Calculated properties

crystal & symmetry & theory & volume [Å³/atom] & observed \\
\hline
HgMoO$_{4}$ (mercury(II) molybdate) & #15 & r2SCAN meta-GGA & 13.8 & volume = 13.58 Å³/atom (diffraction) \\